| Compound | Symmetry | System | Method | Remark | Result | expt. |
|---|---|---|---|---|---|---|
| C₁₂H₁₁Cl₃CoN₆ | P-1 | 2 GPa | r2SCAN+D3(BJ) | without LO-TO splitting | highest optical phonon frequency at Γ 3363 1/cm | - |
| FeCoPd₆ | P4/mmm | (001) biaxial strain, ε = -0.75% | MS-B86bl | - | DOS within ~0.2 eV of EF 0.776 states/eV per atom; spin polarization ratio near the Fermi energy -33.45 %; max. atomic spin moment ms 3.386 μ_B | - |
| Mg₃HgN₂O | P4/mmm | - | DFT (PBEsol) | - | elastic tensor component C44 50.86 GPa; polycrystalline Poisson's ratio ν (Hill average) 0.273; vL (polycrystal) 5.729 km s⁻¹; transverse wave speed cT in a polycrystalline solid 3.200 km s⁻¹; θD from the mean sound velocity 466.0 K | - |
| Mn₄Co₃Pt | P4/mmm | - | DFT (LDA) | - | net spin moment 2.04 μB/atom | - |
| Hf3Au | P4/mmm | - | DFT (LDA) | doubtful: it includes the strain energy of another functional's geometry | formation energy from the elements -0.31 eV/atom | - |
| K₂MgZrSe₃S | P1 | - | DFT (LDA) | doubtful: it includes the strain energy of another functional's geometry | formation energy from the elements -1.51 eV/atom | - |
| CoPt | P-3m1 | - | DFT (LDA) | - | DOS within ~0.2 eV of EF 0.735 states/eV per atom; ⟨vF⟩ 4.788 10⁵ m/s; spin polarization ratio near the Fermi energy -42.35 %; max. atomic spin moment ms 1.823 μ_B; orbital part of the moment on the most strongly magnetic element 0.098 μ_B | CoPt (P4/mmm): ordered moment 1.7 μB (for Co, on a powder) |
| ordered Co₂Sn₀.₅Ge₀.₅ | Pmc2₁ | - | PET-OMat-S (machine-learned potential) | - | volume 12.7 Å^3/atom | - |
| B-tantalum pentoxide | - | (100) biaxial strain, ε = -2% | DFT (r2SCAN) | - | electron effective mass 1.99 mₑ | - |
| ThCuPO | P4/nmm | (110) biaxial strain, ε = +1% | MACE-MPA-0 (machine-learned potential) | - | volume 15.9 Å^3/atom | - |
| Ca₃GeO₅ | P-43m | -1.5% biaxial (001) strain at constant perpendicular cell length | hybrid DFT (HSE06) | - | mean nearest-neighbour distance 2.024 Å; shortest O–neighbor distance in the first coordination shell 1.731 Å; largest O–ligand distance in the first coordination shell 2.612 Å | - |
| Ga₂SbP₂As | Pmm2 | - | hybrid DFT (HSE06) | - | calculated band gap Eg 0.00 eV | - |
| Ti2BiSb3 | Fmm2 | +0.5% biaxial strain in the (001) plane | DFT (PBEsol) | - | volume 21.7 Å^3/atom | - |
| Na4CdAs2 | R-3m | - | hybrid DFT (HSE06) | - | calculated smallest direct gap 1.206 eV; hole effective mass (harmonic mean over directions) 0.639 mₑ | - |
| Si₃CS₈ | C2 | - | DFT (r2SCAN) | - | formation energy from the elements -0.36 eV/atom | - |
| Ca3W2O7 | I4/mmm | - | CHGNet 0.3.0 (machine-learned potential) | - | volume 13.8 Å^3/atom | - |
| low-temperature monoclinic barium bismuthate | P2₁/c | - | hybrid DFT (HSE06) | - | calculated smallest direct gap 1.749 eV | - |
| InAlO₃ | Pm-3m | - | RPA@r2SCAN | - | formation energy from the elements -2.10 eV/atom | - |
| SrVSbO₆ | P-1 | ordered, space group P-1, 67% unlike pairs | r2SCAN0 | - | absorption edge at α = 10 μm⁻¹ 4.807 eV; R at 589 nm 10.66 %; index of refraction at 589 nm 1.970; imaginary part of the refractive index at 589 nm 0.000; index of refraction at 193 nm 2.183; imaginary part of the refractive index at 193 nm 0.673 | - |
| CaLa₂HfO₆ | P-6m2 | - | SevenNet-l3i5 (machine-learned potential) | without LO-TO splitting | highest optical phonon frequency at Γ 722 1/cm | - |
| Ir₂BC₃ | Fmm2 | - | DFT (r2SCAN) | doubtful: the cell isn't fully relaxed | calculated band gap Eg 0.00 eV | - |
| TaMoRuCo₄Rh | Amm2 | - | DFT (PBEsol) | - | volume 12.3 Å^3/atom | - |
| Ni2Ag3Cu2 | C2/m | - | EAM (force field) | without LO-TO splitting | highest optical phonon frequency at Γ 210 1/cm | - |
| Cs₂KWBrCl₅ | I4mm | - | DFT (PBEsol) | - | formation energy from the elements -1.39 eV/atom | - |
| Fe4IrPdSi2 | P-4m2 | - | hybrid DFT (HSE06) | - | DOS within ~0.2 eV of EF 0.202 states/eV per atom; spin polarization ratio near the Fermi energy 47.06 %; max. atomic spin moment ms 3.232 μ_B | - |
| AuCrS₂ | P2/c | - | DFT (PBEsol) | not the ground state | ⟨dNN⟩ (Cr site, 6-fold coordination) 2.369 Å | - |
| MnNi₅Ag₆ | Immm | - | BLYP | doubtful: it includes the strain energy of another functional's geometry | formation energy from the elements 0.32 eV/atom | - |
| In₂AlSe₄ | I-4 | (001) biaxial strain, ε = +1.5% | DFT (r2SCAN) | - | volume 29.4 Å^3/atom | - |
| PdPt3Si8 | Pm-3m | - | DFT (PBEsol) | - | R at 589 nm 44.11 %; imaginary part of the refractive index at 589 nm 2.118; imaginary part of the refractive index at 193 nm 2.210 | - |
| Mo₃TaSe₄Te₄ | Pm | - | rMS-RPBEl | doubtful: it includes the strain energy of another functional's geometry | formation energy from the elements -0.44 eV/atom | - |
| Pt3Ag5 | R-3m | - | r2SCAN+rVV10 | doubtful | DOS within ~0.2 eV of EF 0.345 states/eV per atom | - |
| cubic perovskite strontium metasilicate | - | -1.5% biaxial (001) strain at constant perpendicular cell length | rigid-ion Morse (force field) | - | energy relative to the unstrained structure 6.957 meV/atom; avg. in-plane stress (+ = tension) -7.398 GPa | - |